Calculated properties

compound & space group & case & functional & remark & cell volume per atom [Å³ per atom] & measured \\
\hline
ordered In₀.₇₅Al₀.₂₅As & Pm, no. 6 & - & DFT-PBEsol & - & 26.7 & - \\
ordered Mg₀.₅Zn₀.₅O & P-6m2, no. 187 & +1.6% uniaxial deformation along [0001] & rigid-ion Morse (force field) & - & 11.1 & - \\
HfSnSe₄ & P2/m, no. 10 & at 4 gigapascals & PBE+D3(BJ) & - & 23.0 & - \\
KCuAgI3 & Pmm2 & - & PET-MAD-S 1.6 (machine-learned potential) & - & 33.6 & - \\
TiMn₂ Laves phase & - & under biaxial strain of +1.2% in the (0001) plane & DFT-PBE & - & 12.8 & unstrained TiMn2 (P63/mmc): volume 13.27 Å³/atom (diffraction) \\
In₂O & Pn-3m, no. 224 & - & PET-OMat-S (machine-learned potential) & - & 22.8 & - \\
W₂MoSi₆ & Fmmm, no. 69 & - & DFT-PBE & - & 13.6 & - \\
Bi₃Te₂Se & P3m1, no. 156 & - & PET-MAD-S 1.6+D3(BJ) (machine-learned potential) & - & 33.2 & - \\
Fe₄Co₅Ni & P4/mmm, no. 123 & -3% uniaxial deformation along [100] & DFT-r2SCAN & - & 11.2 & - \\
A15 Nb₃Au & - & - & DFT-PBEsol & - & 17.3 & volume 17.73 Å³/atom (diffraction) \\
Zn₄SnS₆ & Cc, no. 9 & - & MACE-MPA-0 (machine-learned potential) & - & 22.7 & - \\
ordered Ga₀.₅Al₀.₅As & P3m1, no. 156 & - & DFT-PBE & - & 23.7 & - \\
K4NaCl5 & I4/m & - & DFT-PBE & - & 30.4 & - \\
HfTiSi2 & P21/m & +3% biaxial strain in the (100) plane & DFT-PBEsol & - & 16.5 & - \\
Ti₃VO₈ & Cm, no. 8 & under biaxial strain of -3% in the (001) plane & DFT-r2SCAN & - & 11.5 & - \\
Sr₂Pd₅Cd₅ & P-6m2, no. 187 & under biaxial strain of -1.2% in the (0001) plane & DFT-PBEsol & - & 20.4 & - \\
galena (PbS) & - & - & SevenNet-0 (machine-learned potential) & - & 27.1 & volume 25.91 Å³/atom (150 K, diffraction) \\
Al3NP2 & P3m1 & - & DFT (LDA) & - & 16.4 & - \\
CuO & Fm-3m, no. 225 & - & DFT (LDA) & - & 8.8 & CuO (C2/c): volume 10.13 Å³/atom (diffraction) \\
Co2HfSi2 & I4/mmm & - & DFT-PBEsol & - & 13.0 & - \\
RbS4I & F-43m & - & RPBE & - & 43.7 & - \\
Y₃ScCu₄ & Im-3m, no. 229 & - & DFT-r2SCAN & - & 19.8 & - \\
LiNbO₃ & P4mm, no. 99 & - & PET-OMAD-S (machine-learned potential) & doubtful: the cells may differ in a second way, such as a distortion that only some of them made, so their differences needn't come from the stated change & 12.5 & LiNbO3 (R3c): volume 10.61 Å³/atom (293 K, diffraction) \\
Ba2SrTi3O9 & P4mm & +1.5% biaxial strain in the (100) plane & rigid-ion Morse (force field) & - & 12.8 & - \\